With MACE-MPA-0 (machine-learned potential), we obtain for the (100) surface of monoclinic Hf$_2$N$_2$O [C2/m, No. 12] (d$_{slab}$ = 4.4 Å) a surface energy of 1.8 J/m2.
With DFT-r2SCAN, we obtain for KYGeS4 [P21] a lattice constant a of 6.511 Å, a lattice constant b of 6.688 Å and a lattice constant c of 8.625 Å. Measurements on it find a = 6.428, b = 6.641, c = 8.612 Å (single crystal, 293 K, single-crystal X-ray diffraction, on the paper's own axes).
Calculations on the (100) surface of YCuSb2 [P4/nmm] (6.4 Å film) with rev-vdW-DF2 yield a density of states within about 0.2 eV of the Fermi level of 0.549 states/eV per atom.
With BEEF-vdW, we obtain for the (11-20) surface of La2YSc [R3m] (5.3 Å film) a calculated band gap of 0.0 eV.